Formula; Symmetry; Case; Functional; Remark; Result; expt.
WHfSi; Ima2; -; vdW-DF-C09; -; atomic volume 16.2 Å³/atom; -
Li2InYSe4; P2/m; -; DFT-HSE06; -; computed electronic band gap 1.43 eV; -
TaHfAlO6; P4_2nm; -; MACE-MPA-0+D3(BJ) (machine-learned potential); without LO-TO splitting; ω_max(Γ) 825 cm^-1; -
ScSi2; Cmcm; -; PET-OMat-S (machine-learned potential); -; atomic volume 16.8 Å³/atom; ScSi2 (P6/mmm): volume = 15.02 Å³/atom (diffraction)
Ti3IrCo2; P4/mmm; -; DFT-r2SCAN; "doubtful; without LO-TO splitting"; ω_max(Γ) 310 cm^-1; -
CdPb3TeSSe2; Amm2; -; DFT (LDA); -; atomic volume 27.5 Å³/atom; -
TlHSiF6; P1; -; DFT-r2SCAN; -; computed smallest direct gap 6.406 eV; -
MoWO4; Imm2; -; DFT-PBEsol; -; DOS near E_F (about ±0.2 eV) 0.467 states/eV per atom; -
Ba3Y4O9; R-3; -; mTASK; -; directional harmonic mean hole mass ⟨1/m_h*⟩⁻¹ 1.352 m₀; -
Al2LaScSi2; P-3m1; -; DFT-PBEsol; -; "lowest q = 0 optical phonon frequency ν_opt (minus sign if imaginary) 109.0 cm^-1; e-ph resistivity at 300 K (I ∥ ab) 23.83 micro-ohm cm; c-axis electron-phonon resistivity at 300 K 38.97 micro-ohm cm; λ_e-ph 0.197; mean free path of electrons at 300 K 11.41 nm"; -
In2Mg; P-62m; -; r2SCAN+SOC; -; ΔH_f -0.04 eV atom⁻¹; -
Ga2SrO4; P2_1; -; DFT-PBEsol; -; "lowest q = 0 optical phonon frequency ν_opt (minus sign if imaginary) 64.49 cm^-1; average high-frequency dielectric constant 3.451; long-wavelength refractive index n_∞ averaged over polarisation directions 1.858"; -
GaTlMg2Li2O6; C2; -; DFT-HSE06; -; average distance from the Tl site to its 6 nearest neighbors 2.226 angstrom; -
PbMn2; P6_3/mmc; -; DFT-r2SCAN; -; net magnetization 2.62 μ_B/atom; -
chalcopyrite MgSiSb2; -; -; DFT-r2SCAN; -; atomic volume 30.3 Å³/atom; -
ZnPb3STe3; R3m; fixed Pb3CdSTe3 cell; PBE0; doubtful: the cells may differ in a second way, such as a distortion that only some of them made, so their differences needn't come from the stated change; computed electronic band gap 1.26 eV; -
antiperovskite SnCa3O; Pm-3m; (110) in-plane biaxial strain of +0.75%; DFT-HSE06; -; "computed smallest direct gap 0.381 eV; strain energy E_s 1.126 meV/atom; avg. in-plane stress (+ = tension) 1.052 GPa"; -
PbGeSi4; Cm; -; DFT-HSE06; -; computed electronic band gap 0.52 eV; -
Ga4Ge2TeSe; I-4; -; PBEsol+D3; -; atomic volume 24.6 Å³/atom; -
InAlSi2O7; C2; -; DFT-r2SCAN; -; bulk modulus 184 GPa; -
wurtzite ZnTe; -; (0001) in-plane biaxial strain of +2.4%; DFT-r2SCAN; -; "a-axis length 4.416 angstrom; lattice constant c 7.016 angstrom; density ρ 5.407 g/cm3; average nearest-neighbour interatomic distance 2.658 angstrom; shortest Zn–neighbor distance in the first coordination shell 2.658 angstrom; longest Zn bond length in the first coordination shell 2.688 angstrom"; "unstrained ZnTe (F-43m): density = 5.636 g/cm³ (300 K); unstrained ZnTe (P63mc): a = 4.27, c = 6.99 Å (diffraction)"
SiGe; R-3m; (11-20) in-plane biaxial strain of +3%; DFT-r2SCAN; -; "strain energy E_s 22.54 meV/atom; avg. in-plane stress (+ = tension) 5.371 GPa"; -
Zn2MgO3; I4/mmm; (001) in-plane biaxial strain of +1.6%; DFT (LDA); -; computed smallest direct gap 2.593 eV; Zn2MgO3 (alloy, P63mc): band gap = 3.99 eV (film, optical transmission)
AlGa3N4; R3m; -; PBE0; -; computed electronic band gap 4.16 eV; Al0.25Ga0.75N (alloy, amorphous): optical gap = 4.1 eV (film, from transmission cutoff near 300 nm, UV-visible transmission)
ZnSrCs2Br6; Fm-3m; -; AM05+U; without LO-TO splitting; ω_max(Γ) 169 cm^-1; -
PbSr4Te4Se; Cm; -; DFT-r2SCAN; -; ΔH_f -1.78 eV atom⁻¹; -
ZnNbCu4; F-43m; -; vdW-DF-cx; -; atomic volume 13.0 Å³/atom; -
NiNb2; I4/mcm; (100) in-plane biaxial strain of +1.6%; DFT-r2SCAN; -; atomic volume 15.8 Å³/atom; -
Na3SeO4F; P-43m; -; DFT-r2SCAN; -; conduction-band effective mass 0.58 m₀; -
LaRbKSbSe4; P2/m; -; DFT-PBEsol; doubtful; conduction-band effective mass 0.27 m₀; -
CdHgS2; I-42d; -; MACE-MPA-0 (machine-learned potential); -; atomic volume 26.7 Å³/atom; -
NaCsI2; P4/nmm; -; optB86b-vdW; -; computed smallest direct gap 3.658 eV; -